{"formula": "PtP2", "sg": "No. 166", "xc": "HSE06+D3", "cell volume per atom [A^3/atom]": 16.6, "experiment": "PtP2 (Pa-3): volume 15.40 Å³/atom (diffraction)"}
{"formula": "alpha-AgGaO2", "sg": "R-3m", "case": "carriers: holes, per-atom: 0.05", "xc": "r2SCAN meta-GGA", "r2SCAN superconducting transition temperature at a doping of 0.05 holes per atom [K]": 0.0, "superconducting T_c from an anisotropic r2SCAN calculation at a hole concentration of 0.05 per atom [K]": 0.0, "EPC constant λ at a p-type doping level of 0.05 holes/atom (r2SCAN)": 0.24, "logarithmic average frequency of the Eliashberg function α²F(ω) from r2SCAN with 0.05 doped holes per atom [meV]": 33.4}
{"formula": "ThCaH4", "sg": "No. 123", "case": "spin-orbit: if heavy", "xc": "Ziman's formula (on r2SCAN's electron-phonon coupling, with PBEsol's spin-orbit correction)", "(1/ρ)(dρ/dT) of the phonon-limited resistivity at 300 K in r2SCAN with any SOC correction [% per K]": 0.424}
{"formula": "Li3PSe4", "sg": "Pmn21", "case": "(110) surface", "xc": "r2SCAN+rVV10", "VBM depth below vacuum [eV]": 5.77}
{"formula": "Ba2Ta2O7", "sg": "Cmcm", "case": "(010) surface", "xc": "r2SCAN meta-GGA", "VBM depth below vacuum [eV]": 7.08}
{"formula": "PtCs2Se12", "sg": "No. 198", "xc": "HSE06 hybrid DFT", "calculated E_gap [eV]": 1.91}
{"formula": "ZnP8Te", "sg": "P21/m", "xc": "r2SCAN+rVV10", "D_calc [g/cc]": 3.31, "formation energy with respect to competing phases [meV per atom]": 45, "energy of cohesion [eV/atom]": 3.32}
{"formula": "phenacite (Be2SiO4)", "case": "temperature: 300", "xc": "r2SCAN meta-GGA", "lattice thermal conductivity along [001] at 300 K obtained by solving the BTE with r2SCAN force constants [W m⁻¹ K⁻¹]": 85.17, "phonon thermal conductivity divided by linear expansion coefficient at 300 K from r2SCAN [MW/m]": 20.45}
{"formula": "Mo4C15O3N4Cl8", "sg": "Amm2", "xc": "r2SCAN meta-GGA", "lowest principal plasma energy [eV]": 0.25, "plasma frequency anisotropy ω_p,mid/ω_p,max along the principal axes": 0.49, "solar absorptivity of a planar surface [%]": 61, "light transmittance τ_v of a layer of thickness 10 nm under daylight illumination [%]": 92, "−ε_1/ε_2 at 633 nm": 0.00, "reflectance R at λ = 633 nm [%]": 33}
{"formula": "KFeS2", "sg": "C2/c", "case": "temperature: 300", "xc": "Boltzmann equation in PET-OMat, on a structure that the potential relaxed and DFT didn't", "remark": "without scattering by spins", "mean LTC at 300 K (phonon Boltzmann equation, machine-learned force field) [W m⁻¹ K⁻¹]": 1.22, "lattice contribution to the thermal conductivity at 300 K, maximum over all directions (Boltzmann transport, machine-learnt potential) [W m⁻¹ K⁻¹]": 2.64, "lowest principal lattice thermal conductivity (LTC) at 300 K from a phonon BTE calculation with a machine learning potential (MLP) [W m⁻¹ K⁻¹]": 0.49, "max/min LTC anisotropy at 300 K (MLIP-BTE)": 5.41, "directionally averaged lattice thermal conductivity κ_L of the isotopically pure crystal at 300 K from the phonon BTE with an ML potential [W m⁻¹ K⁻¹]": 1.23, "phonon thermal conductivity along a at 300 K from the BTE with MLIP force constants [W m⁻¹ K⁻¹]": 0.83}
{"formula": "In2Si2O7", "sg": "C2/m", "xc": "r2SCAN meta-GGA", "rigidity modulus [GPa]": 69, "Young's modulus E [GPa]": 182}
{"formula": "W3TiP4", "sg": "No. 187", "xc": "r2SCAN meta-GGA", "magnetic moment per atom [μ_B/atom]": 0.00}
{"formula": "Sn2HfPb3O9", "sg": "No. 147", "xc": "r2SCAN+rVV10 with the gap of HSE06, with independent particles", "optical constant k of the film at 193 nm": 1.19, "film refractive index at 193 nm": 2.24}
{"formula": "CaB4", "sg": "No. 127", "xc": "r2SCAN meta-GGA", "net transport spin polarization along the majority-spin direction [%]": 0.00, "minimum plasma energy ħω_p over all directions [eV]": 2.54, "plasma frequency maximized over polarization directions [eV]": 3.12, "bulk resistivity times mean free path, ρ_0λ [10⁻¹⁶ Ω m²]": 32.9, "product of bulk resistivity and mean free path along the most favourable axis [10⁻¹⁶ Ω m²]": 25.9, "(ρλ)_max (worst axis) [10⁻¹⁶ Ω m²]": 38.1}
{"formula": "SnBi2S4", "sg": "No. 62", "xc": "r2SCAN meta-GGA", "D_calc [g/cc]": 5.84, "formation energy with respect to competing phases [meV per atom]": 12, "energy of cohesion [eV/atom]": 3.22}
{"formula": "NbTa3O6F6", "sg": "No. 6", "xc": "r2SCAN meta-GGA", "cell volume per atom [A^3/atom]": 15.6}